DFT results

Formula, Symmetry, Method, Result, measured
Cs3ScNp2S6, "C2/m, No. 12", HSE06, calculated least direct gap 1.67 eV, -
La3Mo2O10, P1, HSE06, calculated least direct gap 1.60 eV, -
HfSnO4, "I-4m2, No. 119", HSE06, calculated least direct gap 5.22 eV; calculated band gap with spin-orbit coupling 4.88 eV; calculated least direct gap with spin-orbit coupling 5.22 eV, -
chalcopyrite CdGeP2, "I-42d, No. 122", HSE06, calculated least direct gap 1.67 eV; calculated band gap with spin-orbit coupling 1.67 eV, "band gap = 1.8 eV, band gap = 1.72 eV (chalcopyrite, 298 K, direct)"
Ra2HOAt, "C2/m, No. 12", HSE06, calculated least direct gap 3.77 eV; calculated band gap with spin-orbit coupling 3.31 eV; calculated least direct gap with spin-orbit coupling 3.31 eV, -
Sr6Bi3P, "P21/c, No. 14", r2SCAN+rVV10, calculated least direct gap 0.76 eV; calculated band gap with spin-orbit coupling 0.52 eV, -
Cs2RbYF6, "Fm-3m, No. 225", HSE06, calculated least direct gap 8.44 eV; calculated band gap with spin-orbit coupling 8.38 eV, -
C6H9IS3, P-1, r2SCAN+rVV10, calculated least direct gap 3.03 eV; calculated band gap with spin-orbit coupling 2.77 eV, -